1. PtNiCu2 (#12), at 1.5 GPa: EAM (force field) (remark: without LO-TO splitting) top zone-centre optical mode 290 cm^-1
2. GaAlP2 (#115), -1.2% biaxial strain in the (110) plane: DFT (PBEsol) relative change in the (110) interplanar spacing 1.154 %
3. trigonal Te (P3121), -0.75% biaxial strain in the (11-20) plane: DFT-LDA (remark: doubtful: the gap is so narrow that the bands may be crossed or inverted) theoretical band gap Eg 0.02 eV [observed: unstrained Te (P3221): band gap 0.33 eV]
4. Fe2Si3 (P-4c2): r2SCAN+rVV10 hole effective mass (harmonic mean over directions) 0.532 m₀
5. CoWP (#62), at 3 GPa: PBE+SOC electronic density of states near the Fermi level (within about 0.4 eV) 0.632 states/eV per atom
6. MnAs (#194): vdW-DF2 magnetic moment per atom 1.75 μ_B/atom [observed: saturation moment per atom 1.8 μB (polycrystal, 2 K, SQUID magnetometry)]
7. rock-salt HfN (Fm-3m): LDA+SOC electronic density of states near the Fermi level (within about 0.2 eV) 0.296 states/eV per atom, mean Fermi speed 10.89 10⁵ m/s
8. ScInN2 (#156): PBE0 theoretical band gap Eg 3.03 eV
9. LaLuAl2O6 (#121), -1% biaxial strain in the (001) plane: DFT (PBEsol) relative change in the (001) interplanar spacing 0.750 %
10. Sr2TiMoS6 (#87): DFT-LDA electronic density of states near the Fermi level (within about 0.2 eV) 0.513 states/eV per atom, largest atomic spin magnetic moment 0.000 μ_B
11. β-TaRu: r2SCAN meta-GGA average volume per atom 15.8 Å3/atom [observed: volume 16.19 Å³/atom (diffraction)]
12. cubic perovskite LiBaF3: DFT-LDA (remark: without LO-TO splitting) top zone-centre optical mode 446 cm^-1
13. sellaite (MgF2), -3.6% biaxial strain in the (001) plane, other dimensions held: DFT (PBEsol) total energy per atom referenced to zero strain 24.46 meV per atom, average in-plane stress (tensile positive) -9.970 GPa
14. La2ZnTi3O10 (I-4m2), -0.8% biaxial strain in the (110) plane: DFT (PBE) total energy per atom referenced to zero strain 1.377 meV per atom, average in-plane stress (tensile positive) -1.942 GPa
15. Si2N2O (Cmc21), -3.6% biaxial strain in the (010) plane, other dimensions held: DFT (PBEsol) theoretical band gap Eg 5.59 eV
16. Ta2TiCo9 (#164), +1.2% uniaxial strain along [0001]: EAM (force field) average volume per atom 12.5 Å3/atom